DFT results

We ran an optimally tuned hybrid (PBE-based) on AlF₁₅OZn₇ (#25) and found that its tuned share of exact exchange at short range is 34.0 % and its spread of the Wannier function that it's tuned on is 0.87 Å².
When ThFe3Co2 (P6/mmm) is calculated with r2SCAN meta-GGA, the computed band gap is 0.00 eV.
We ran GGA-PBEsol on Mo₆NbSe₈ (#1) and found that its volume is 20.0 Å³/atom.
When Sn₂Te₅ (#166) is calculated with r2SCAN+rVV10, the density is 6.59 g/cm³, the energy above competing phases is 38 meV/atom, the cohesive energy is 2.91 eV/atom and the states at Fermi level is 0.16 per eV per atom.
When B₃CaInO₇ (#67) is calculated with HSE06 hybrid DFT, the computed least direct gap is 6.10 eV, the density is 4.39 g/cm³ and the energy above competing phases is 73 meV/atom.
We ran r2SCAN meta-GGA on the (001) surface of Ba3Ga2O6 (I4/mmm) and found that its ionization energy is 3.68 eV.
We ran HSE06+D3 on Cl₁₂H₁₀N₂S₁₆ThW₆ (#2) and found that its net moment is 0.00 μB/atom.
When SrTa2O6 (P4/mmm) is calculated with HSE06 hybrid DFT, the computed band gap is 3.63 eV. In the lab, SrTa2O6 (phase not stated) shows a band gap of 4.4 eV (powder).
We ran r2SCAN+rVV10 on bismuth triborate (#5) and found that its bulk modulus is 55 GPa. Measurements on BiB3O6 (C2) find a bulk modulus of 38 GPa (high-pressure powder XRD).
We ran r2SCAN meta-GGA on B₁₀FeLa₂ (#55) and found that its volume is 10.5 Å³/atom.
When Ru3B (P-31m) is calculated with r2SCAN meta-GGA, the volume is 12.2 Å³/atom.
We ran r2SCAN meta-GGA on AlB2P3 (Cc) and found that its volume is 14.3 Å³/atom.
When GdSc₂₃Se₂₄Te₁₂ (#25) is calculated with r2SCANh, the band gap by r2SCANh is 1.43 eV.
We ran r2SCAN meta-GGA on As₅Ca₂CsCu₉ (#187) and found that its energy of formation is -0.43 eV/atom.
When the (112) surface of AlCuPd₂ (#139) (sites: 1) is calculated with RPA, on RPBE's structures, the adsorption energy of H in the RPA is -0.36 eV.
We ran G₀W₀@r2SCAN on BaCdHfTe₄ (#40) (start: r²SCAN) and found that its least direct gap by G0W0 from r2SCAN is 3.16 eV and its excess of the least direct gap over the band gap by G0W0 from r2SCAN is 0.04 eV.
When the (010) surface of Nb₂Se₄Sr (#19) is calculated with r2SCAN meta-GGA (remark: may be polar), the surface energy is 0.99 J/m2.
When AsInSe₂Zn₂ (#31) is calculated with r2SCAN+rVV10, the energy of formation is -0.65 eV/atom.
We ran r2SCAN+rVV10 on Bi₁₇CaMg₁₈Na₁₇Rh (#25) and found that its volume is 28.2 Å³/atom.
When a He interstitial (Heᵢ) in AsS₅Sc₆ (#12) is calculated with r2SCAN meta-GGA, the binding energy of one added He atom is -2.37 eV, the volume that one added He atom takes up is 9.3 Å³ and the change of the cell's net moment with one He atom added is 0.00 μB.
When the (010) surface of AgAlGaKO₄ (#7) is calculated with r2SCAN meta-GGA, the surface energy is 0.98 J/m2.
We ran r2SCAN+rVV10 on BiS₂Y₄ (#63) and found that its bulk modulus is 81 GPa.
When Ra3Ba13O16 (Im-3m) is calculated with r2SCAN meta-GGA, the energy of formation is -2.71 eV/atom.
When a neutral missing Te atom (v_Te) in BiKSTe (#14) (tellurium-rich environment) is calculated with r2SCAN+rVV10, the defect formation energy is 2.10 eV.
When O₂₀Sn₇Ti₃ (#65) is calculated with r2SCAN meta-GGA, the energy of formation is -2.28 eV/atom.
We ran r2SCAN meta-GGA on C₃Eu₄MgP₂ (#5) and found that its bulk modulus is 62 GPa.
When Ga₂Hf₅Rh (#140) is calculated with r2SCAN meta-GGA (remark: the magnetic order is undecided), the net moment is 0.10 μB/atom.
When Zr19TiSnSb12N3 (P1) is calculated with r2SCAN meta-GGA, the shear modulus is 54 GPa and the Young's modulus is 140 GPa.
We ran r2SCAN meta-GGA on B₁₆MgN₁₆ (#187) and found that its net moment is 0.00 μB/atom.
We ran r2SCAN+U on MnO₈P₂V₂ (#14) and found that its shear modulus is 50 GPa and its Young's modulus is 127 GPa.
We ran r2SCAN meta-GGA on Ir₁₆Si₃₁ (#217) and found that its density is 9.07 g/cm³, its cohesive energy is 6.02 eV/atom and its states at Fermi level is 0.307 per eV per atom.
When CuF₃₂Sr₃Y₈ (#8) is calculated with r2SCAN0, the density is 4.65 g/cm³ and the energy above competing phases is 58 meV/atom.